First-principles data

PBE+D3(BJ) predicts that a sheet of BiSbSeTe2 (R3m) (3 layers) (remark: doubtful) has an ionization potential of 4.74 eV. rVV10 gives a sheet of PbBr2 (R-3m) (1 layer) a calculated band gap of 2.68 eV. Experiment gives bulk PbBr2 (Pnma) a band gap of 4.23 eV (from exciton spectrum). HSE06@PBE predicts that the (001) ε-Bi2O3 surface (Pccn, orthorhombic) (film thickness 5.6 Å) has an ionization potential of 7.22 eV. MACE-MPA-0 (machine-learned potential) gives a V_Cd^{0} center in Be3CdSSe3 (R3m, rhombohedral) (relative to the pure elements, supercell of 32 atoms) a defect formation energy of 1.31 eV. HSE06@PBE predicts that the (10-11) surface plane of gallium aluminum oxide GaAlO3 (R-3, rhombohedral) (film thickness 4.0 Å) has a calculated band gap of 4.36 eV. Experiment gives GaAlO3 (alloy, R-3c) a band gap of 6.45 eV (film, XPS energy-loss onset). MEAM (force field) predicts that the Mn-Fe-Co compound Mn2FeCo5 (I4/mmm, tetragonal) has an elastic Debye temperature of 350.0 K. rev-vdW-DF2 predicts that an As_Ge center in MnP-type GePt (sublattice concentration 1/16) has a density of states within about 0.4 eV of the Fermi level of 0.294 states/eV per atom. r2SCAN predicts that a Br_Cl center (next to 2 Li and 4 Na) in sodium lithium manganese chloride Na4Li2MnCl8 (I4/mmm, tetragonal) (sublattice concentration 1/16) has a calculated widest gap near the Fermi level of 3.699 eV and a calculated gap between filled and empty levels of 3.699 eV. r2SCAN gives Pb2STe (R-3m, rhombohedral) a calculated widest gap near the Fermi level of 0.889 eV and a calculated gap between filled and empty levels of 0.889 eV. HSEsol predicts that a (101) film of Sc2BiO4Br (about 7 Å thick (on the ordered crystal's own axes)) has a calculated smallest direct gap of 4.204 eV. PBE gives the (001) Ni surface (Fm-3m, cubic) (film thickness 3.5 Å) a work function of 4.98 eV. In the lab, the (001) surface of Ni (Fm-3m) shows a work function of 5.22 eV ((001) face). PBE gives the (10-11) mitrofanovite Pt3Te4 surface (film thickness 10.3 Å) a mean distance to the nearest neighbour of 2.628 Å, a distance between the film's outermost nuclei of 9.654 Å and a shortest distance between two atoms of 2.596 Å. PBEsol gives a slab model of the (311) surface of gold germanide AuGe2 (thickness ≈ 8 Å, Al substituted for the outermost Ge) (remark: doubtful) a density of states within about 0.2 eV of the Fermi level of 0.446 states/eV per atom. PBEsol predicts that a Zn_Al center (site 2 of 3) in Al5P3Sb2 (I-4m2, tetragonal) (Zn doping level: 4%) has a calculated widest gap near the Fermi level of 0.740 eV and a calculated gap between filled and empty levels of 0.000 eV. HSE06@PBE predicts that the (110) surface plane of aluminum tantalum oxide AlTaO4 (C2/m, monoclinic) (film thickness 10.9 Å) has a calculated band gap of 5.67 eV. HSE06 predicts that the (100) surface of HfTiO4 (I-4m2) (7.8 Å film) has an ionization potential of 7.92 eV.